Crystal; Space group; Case; Functional; Remark; Result; measured
ordered Sn0.5Si0.5O2; C2; -; DFT-r2SCAN; -; electron effective mass m* 0.61 m0; -
bcc Na; -; -; DFT-PBEsol; -; "lattice parameter along the a axis 4.155 Å; density ρ 1.065 g/cm^3; mean nearest-neighbor separation 3.598 Å; average distance d_avg from Na to the 8 nearest atoms 3.598 Å"; a = 4.3 Å (298 K), density = 0.97 g/cm³ (bcc)
EuO; Fm-3m; -; DFT-PBEsol; doubtful; "density of states N(E) averaged over approximately E_F ± 0.4 eV 0.845 states/eV per atom; spin polarization ratio near the Fermi energy 80.24 %"; -
As2Se3; -; substitutional sulfur impurity at the selenium site (site 3 of 3) in a sheet, 1 out of 18; PET-MAD-S 1.6 (machine-learned potential); -; energy of substitution -0.06 eV; -
WSeTe; P63mc; -; rVV10; -; volume 23.8 Å³/atom; -
Mg2TiGeO6; R3; -; DFT (LDA); -; "density ρ 4.530 g/cm^3; mean nearest-neighbor separation 1.889 Å; lattice parameter along the a axis 4.973 Å; c-axis length 13.61 Å; average distance d_avg from Ge to the 6 nearest atoms 1.907 Å; average distance d_avg from Ti to the 6 nearest atoms 1.961 Å"; -
(11-20) AlInO3 surface; R3c; film thickness 10.4 Å; DFT-PBE; -; electron affinity χ 4.86 eV; -
(010) ordered W0.25Mo0.75 surface; Immm; film thickness 8.9 Å; DFT-PBE; doubtful: it includes the strain energy of another functional's geometry; γ_surf 3.06 J m-2; -
AgCuNiSn; F-43m; Bi substituting for Sn, 1 in 8; DFT-PBEsol; -; density of states N(E) averaged over approximately E_F ± 0.4 eV 0.409 states/eV per atom; -
face-centered cubic Au; -; neutral gold vacancy, 27-atom supercell, referenced to the pure elements; DFT-PBEsol; doubtful; E_form 0.62 eV; Au (Fm-3m): vacancy formation energy = 0.97 eV
Rh; -; film, in (111) orientation,, roughly 11 Å in thickness, outermost Rh sites occupied by Cu; DFT-PBEsol; -; work function 4.82 eV; -
Ga2BAs3; P3m1; neutral boron vacancy, 24 atoms per supercell; DFT-r2SCAN; -; "average outward displacement of the defect's nearest neighbors -0.063 Å; maximum host-atom displacement Δr_max 0.599 Å"; -
NbSeSBr2; C2/m; -; DFT-r2SCAN; -; hole effective mass (harmonic mean over directions) 1.819 m0; -
ordered Si0.5Ge0.5; R-3m; neutral hydrogen at an interstitial site, 52 atoms per supercell; DFT-PBE; -; maximum host-atom displacement Δr_max 0.450 Å; -
BaCaNb2O6; P4/mmm; -; DFT-PBEsol; -; volume 13.1 Å³/atom; -
(11-20) Cd2AsBr surface; P3m1; film thickness 6.7 Å; DFT-PBE; -; valence band maximum below the vacuum level 5.28 eV; -
(110) CoAl3 surface; P4/mmm; film thickness 9.7 Å; DFT-PBE; -; work function 4.50 eV; -
(110) face-centered cubic Cu surface; -; film thickness 9.0 Å; DFT-PBE; -; work function 4.35 eV; work function = 4.48 eV (single crystal, (110) face, photoelectric yield)
Si; Ia-3; aluminum on a lattice site, 1 out of 32; AM05; -; theoretical E_gap (HOMO-LUMO) 0.000 eV; -
monoclinic GaAlO3; C2/m; (100) surface, 11.5 Å film; DFT-PBE; -; electron affinity χ 3.37 eV; -
Mg2SnBr6; C2/m; isolated sheet, 1-layer; PET-OMat-S+D3(BJ) (machine-learned potential); -; cleavage energy E_cl 0.19 J m-2; -
(10-10) Nb2CN surface; P-3m1; film thickness 7.8 Å; DFT-PBEsol; -; "mean nearest-neighbor separation 2.141 Å; extent of the slab's atomic coordinates along the surface normal 6.450 Å; shortest interatomic contact 2.103 Å"; -
Nb3Ir; Pm-3n; substitutional palladium impurity at the iridium site, 1 out of 8; DFT-r2SCAN; -; density of states N(E) averaged over approximately E_F ± 0.4 eV 0.708 states/eV per atom; -
(010) Fe5Ni surface; Cmmm; film thickness 18.1 Å; DFT (LDA); doubtful: it includes the strain energy of another functional's geometry; γ_surf 3.03 J m-2; -
HfZrO4; Pban; Y substituting for Zr, 1 in 4; DFT-PBE; -; "net spin magnetic moment per cell 0.979 Bohr magnetons; largest single-site spin moment (m_max) 0.068 Bohr magnetons"; -
Hf4C3N; Pm-3m; neutral nitrogen vacancy, 32-atom supercell, referenced to the pure elements; DFT (LDA); doubtful: it includes the strain energy of another functional's geometry; E_form 5.00 eV; -
(001) MnFe2Co2 surface; Immm; film thickness 6.1 Å; DFT-PBEsol; doubtful; γ_surf 3.02 J m-2; -
PtGe2; -; film, in (010) orientation,, roughly 12 Å in thickness, outermost Ge sites occupied by Al; DFT-PBEsol; -; work function 4.00 eV; -
1T-ZrTe2; P-3m1; Cl substituting for Te, 1 in 18; r²SCAN+D3(BJ); -; "lattice parameter along the a axis 3.964 Å; c-axis length 6.744 Å; average bond length at the dopant site (3 nearest neighbors) 2.731 Å; change in average atomic volume -0.653 %"; -
LaScNb2O8; I-4; neutral oxygen self-interstitial, 24 atoms per supercell; DFT-PBE; -; "net spin magnetic moment per cell 2 Bohr magnetons; largest single-site spin moment (m_max) 0.677 Bohr magnetons"; -
(10-11) CaCd2Sb2 surface; P-3m1; film thickness 14.2 Å; PBE+D3(BJ); -; theoretical bandgap energy 0.43 eV; -
polydymite (Ni3S4); -; neutral nickel vacancy (6-fold site), 28-atom simulation cell, Ni-rich chemical potentials; optB86b-vdW; doubtful: it includes the strain energy of another functional's geometry; E_form 2.15 eV; -